Computed values

Task: estimate the PBEsol result for Zn_Pt⁰ (site 1 of 3) in AlZn3Pt4Sr2 in P-4m2, #115 (simulation box of 40 atoms).
Answer: near-Fermi-level density of states (DOS, window half-width ≈ 0.4 eV) 0.384 states/eV per atom

Q: What does DD-RSH-CAM give for Ag_Ca⁰ in AgCaF3 in R3c, #161 (simulation box of 30 atoms) (remark: doubtful)?
A: The calculated largest energy gap near the Fermi level is 6.083 eV.

Task: estimate the EV93 result for the (100) surface of CsAuTe2Se in C2/c (9.7 Å film).
Answer: ionization energy 3.98 eV

Q: What does PBEsol give for Ga_Zn in ZnCa2N2 in I4/mmm, #139 (substitution level 1/5)?
A: The calculated largest energy gap near the Fermi level is 0.614 eV and the calculated highest occupied to lowest unoccupied eigenvalue gap is 0.000 eV.
As measured, undoped ZnCa2N2 (crystalline ZnCa2N2, I4/mmm) has a band gap of 1.6 eV (powder).

Q: What does MS-B86bl give for P_Sb in SbTe5 in P2/m, #10 (substitution level 1/4) (remark: doubtful: the cells may differ in a second way, such as a distortion that only some of them made, so their differences needn't come from the stated change)?
A: The near-Fermi-level density of states (DOS, window half-width ≈ 0.4 eV) is 0.352 states/eV per atom.

Q: What does PBEsol give for Pd2GdSi in Pnma, #62?
A: The longitudinal wave velocity of the polycrystalline aggregate is 4.661 km/s, the transverse sound velocity v_t of the polycrystalline aggregate is 2.347 km/s and the Debye temperature (elastic) is 302.7 K.

Q: What does r2SCAN give for V_Al⁰ in Al2Co2Ti in I4/mmm, #139 (simulation box of 25 atoms)?
A: The near-Fermi-level density of states (DOS, window half-width ≈ 0.4 eV) is 0.765 states/eV per atom, the spin polarization around the Fermi energy is -41.91 % and the largest local spin magnetic moment μ_spin is 1.820 μ_B.

Task: estimate the HSE06 result for As_Bi in Y4Sb3Bi in Pm-3m, #221 (substitution level 1/4).
Answer: calculated highest occupied to lowest unoccupied eigenvalue gap 0.000 eV

Task: estimate the PBEsol result for a (110) film of IrRhZnSn (about 9 Å thick, with Co for the outermost Ir).
Answer: near-Fermi-level density of states (DOS, window half-width ≈ 0.2 eV) 0.634 states/eV per atom, spin polarization around the Fermi energy -36.56 % and largest local spin magnetic moment μ_spin 0.836 μ_B

Task: estimate the WC result for a sheet of Li2TeI6.
Answer: conduction band minimum below the vacuum level 4.23 eV

Task: estimate the PBEsol+D3(BJ) result for the SnGe4C (100) surface in I-4m2, #119 (hydrogen-terminated film, 7.6 Å thick).
Answer: near-Fermi-level density of states (DOS, window half-width ≈ 0.2 eV) 0.057 states/eV per atom

Task: estimate the r2SCAN result for Zn_Cu⁰ (4-fold site) in Al4ZnCu3La2 in P-4m2, #115 (simulation box of 30 atoms).
Answer: near-Fermi-level density of states (DOS, window half-width ≈ 0.4 eV) 0.500 states/eV per atom

Task: estimate the PET-OMat-S (machine-learned potential) result for the (101) surface of BaAlGeF in P4/nmm (3.9 Å film).
Answer: E_surf 0.52 J m⁻²

Q: What does r2SCAN+D3(BJ) give for TiZrHf2S8 in P1, #1?
A: The calculated largest energy gap near the Fermi level is 0.708 eV and the calculated highest occupied to lowest unoccupied eigenvalue gap is 0.708 eV.

Task: estimate the r2SCAN+D3(BJ) result for V_I⁰ (site 3 of 3) in Mg2BrI3 in Pm, #6 (24-atom host supercell, chemical potentials taken from the elemental phases).
Answer: E_form 3.84 eV

Task: estimate the PBEsol result for the BiBa2I (10-10) surface in R-3m, #166 (13.1 Å slab).
Answer: workfunction 3.09 eV

Task: estimate the SCAN result for V_Zr⁰ in Fe2ZrSi in Fm-3m, #225 (32-atom host supercell, chemical potentials taken from the elemental phases) (remark: doubtful: it includes the strain energy of another functional's geometry).
Answer: E_form 3.74 eV

Q: What does r2SCAN give for lanthanum ytterbium oxide perovskite?
A: The lattice parameter along the a axis is 6.001 Å, the b lattice parameter is 8.483 Å, the c lattice constant is 5.810 Å, the crystallographic density D_x is 8.083 g/cc, the average nearest-neighbor distance is 2.245 Å and the shortest interatomic contact is 2.199 Å.
Measurements on it find a = 6.033, b = 8.432, c = 5.843 Å (powder, diffraction, on the paper's own axes).

Task: estimate the r2SCAN result for Co4NiCu in P3m1.
Answer: lattice parameter along the a axis 2.473 Å and c lattice constant 24.39 Å

Task: estimate the r2SCAN result for P substituting for Bi in SrPd2Bi in R-3m (1 in 8).
Answer: energy of substitution -0.08 eV

Q: What does PBEsol give for Mn_Pt in AlPd2Pt in I4/mcm, #140 (substitution level 1/8)?
A: The near-Fermi-level density of states (DOS, window half-width ≈ 0.4 eV) is 0.522 states/eV per atom, the spin polarization around the Fermi energy is 2.67 %, the total spin moment m_s of the cell is 4.45 μ_B and the largest local spin magnetic moment μ_spin is 3.860 μ_B.

Task: estimate the PBEsol result for the MoTa7 (100) surface in I4/mmm, #139 (9.2 Å slab).
Answer: workfunction 4.79 eV

Task: estimate the HSE06 result for the PtRh2V (100) surface in Ama2, #40 (4.3 Å slab).
Answer: calculated band-gap energy 0.00 eV

Task: estimate the HSE06 result for a neutral Zn vacancy (site 2 of 4) in SrCa3Zn8 in Cm (36-atom cell, from the pure elements) (remark: doubtful: it includes the strain energy of another functional's geometry).
Answer: E_form 1.13 eV

Task: estimate the r2SCAN+rVV10 result for Fe_Mo in Mo2WTiSi8 in P4/mmm, #123 (substitution level 1/8).
Answer: energy of substitution 1.89 eV

Q: What does PBEsol+D3(BJ) give for the cesium bromodiiodide (001) surface in Pnma, #62 (14.5 Å slab)?
A: The ionization energy is 5.94 eV.

Task: estimate the HSE06 result for Ga substituting for Pt (site 4 of 4) in Pt9CuSn2 in P4/mmm (1 in 18).
Answer: near-Fermi-level density of states (DOS, window half-width ≈ 0.4 eV) 0.393 states/eV per atom

Q: What does PBEsol give for V_As⁰ in BaNa4As2 in R-3m, #166 (28-atom host supercell, chemical potentials taken from the elemental phases)?
A: The E_form is 2.89 eV.

Q: What does HSE12s give for TiZr3Te8 in R-3m, #166 (remark: doubtful)?
A: The near-Fermi-level density of states (DOS, window half-width ≈ 0.4 eV) is 0.183 states/eV per atom.

Q: What does HSE06 give for the Zn5Co6Hf (010) surface in Cmmm, #65 (6.1 Å slab) (remark: doubtful: it includes the strain energy of another functional's geometry)?
A: The E_surf is 0.36 J m⁻².

Q: What does BEEF-vdW give for a neutral H interstitial in Pd3CuO6 in R3 (40-atom cell)?
A: The near-Fermi-level density of states (DOS, window half-width ≈ 0.4 eV) is 0.547 states/eV per atom.

Q: What does r2SCAN give for V_Co⁰ in Ga2CoMn in I4/mmm, #139 (simulation box of 32 atoms) (remark: doubtful: it relaxed to a cell whose proportions differ from the given one's by over 8%)?
A: The near-Fermi-level density of states (DOS, window half-width ≈ 0.4 eV) is 0.416 states/eV per atom, the spin polarization around the Fermi energy is 7.49 %, the total spin moment m_s of the cell is 0.717 μ_B and the largest local spin magnetic moment μ_spin is 3.625 μ_B.